α-SnSe, ultrathin sheet, 2 layers thick by PBE0@PBE => theoretical band gap 1.85 eV [experiment: SnSe (alpha phase monolayer, staggered black-phosphorus type, Pnma): band gap = 2.12 eV (monolayer, film, 4.2 K, scanning tunneling spectroscopy)]
Na2CdSi (space group F-43m), (110) surface, 4.9 Å film by DFT (r2SCAN) => theoretical band gap 0.00 eV
ordered In0.5Ga0.5Te, ultrathin sheet by hybrid DFT (HSE06) => theoretical band gap 2.13 eV
PdNi (space group P-3m1, no. 164), (10-10)-oriented surface, 4.6 Å thick by DFT-LDA => theoretical band gap 0.00 eV
Ta3AsP2 (space group Cm) by DFT (PBEsol) => theoretical band gap 0.00 eV
YScInN3 (space group P3m1, no. 156), (11-20)-oriented surface, 5.0 Å thick by DFT (PBE) => theoretical band gap 0.43 eV
orthorhombic GeS (space group Pnma, no. 62) by revPBE => theoretical band gap 1.14 eV [experiment: band gap = 1.65 eV (orthorhombic, direct)]
CsPbI2Br perovskite (space group P4/mmm, no. 123) by hybrid DFT (HSE06) => theoretical band gap 1.97 eV
Cu2Sb-type MnAlGe (space group P4/nmm, no. 129) by PW91 => theoretical band gap 0.00 eV [experiment: band gap = 0 eV (metallic, no gap)]
ordered SrCl1.5I0.5 (space group P-6m2, no. 187) by HSE06@PBE => theoretical band gap 3.94 eV
BiP (space group R3m, no. 160) by DFT (PBEsol) => theoretical band gap 0.00 eV
Sr2CuO3 (space group Immm, no. 71) by PBEsol+D3(BJ) => theoretical band gap 0.00 eV [experiment: band gap = 1.5 eV (single-chain cuprate)]